When a Ga atom occupying a B lattice site (Ga_B) in LaMn2BSi2 (space group No. 123) (sublattice concentration 1/4) is calculated with DFT-HSE06, the D(E) averaged from about 0.4 eV below to about 0.4 eV above EF is 0.231 states/eV per atom. We ran DFT-r2SCAN on a (10-10) film of HfZr2C3 (about 11 Å thick ({211} on the underlying cubic axes), with B for the outermost C) and found that its vacuum work function is 3.83 eV. When a neutral Pd vacancy (next to 8 Pd and 4 Ti) in TiMnPd6 (space group P4/mmm) (32-atom cell, from the pure elements) is calculated with PET-OMat-S (machine-learned potential), the E_f is 1.67 eV. Experiment gives bulk AgGaTe2 (I-42d) a band gap of 1.32 eV. We ran HISS+SOC on a (11-20)-oriented AgGaTe2 surface (space group No. 160) (film thickness 11.1 Å) and found that its theoretical minimum vertical band gap is 0.998 eV. We ran r2SCAN+D3(BJ)-ATM on a Hf atom occupying a Ta lattice site (Hf_Ta) in Mg3TaPd4 (space group No. 123) (sublattice concentration 1/4) and found that its D(E) averaged from about 0.4 eV below to about 0.4 eV above EF is 0.418 states/eV per atom. We ran DFT-r2SCAN on a Bi atom occupying a Pt lattice site (Bi_Pt) in a sheet of HfSnPtS6 (sublattice concentration 1/4) (remark: doubtful) and found that its net spin magnetisation per cell is 0.500 μB and its maximum atom-resolved spin moment is 0.047 μB. We ran DFT-PBEsol on a neutral Te vacancy defect (v_Te) in Y4C2Te (space group No. 11) (calculated in a cell of 28 atoms) and found that its D(E) averaged from about 0.4 eV below to about 0.4 eV above EF is 0.607 states/eV per atom. We ran DFT-r2SCAN on a Sb atom occupying a S lattice site (Sb_S) in CsSnTe2S (space group No. 2) (sublattice concentration 1/6) and found that its energy of substitution is 2.06 eV. We ran DFT-HSE06 on Pd4S (space group No. 114) and found that its atomic volume is 14.8 A^3/atom. When an atomically thin sheet of Bi4Sb2S2Te7 is calculated with TM (remark: doubtful), the electron affinity χ is 4.39 eV. We ran DFT-r2SCAN on the (100) surface of UOSe (space group P4/nmm) (5.7 Å film) and found that its maximum atom-resolved spin moment is 2.164 μB. We ran MACE-MPA-0 (machine-learned potential) on a neutral Y vacancy in Mg3Y3Pt2Cu (space group P31m) (27-atom cell, from the pure elements) and found that its E_f is 2.76 eV.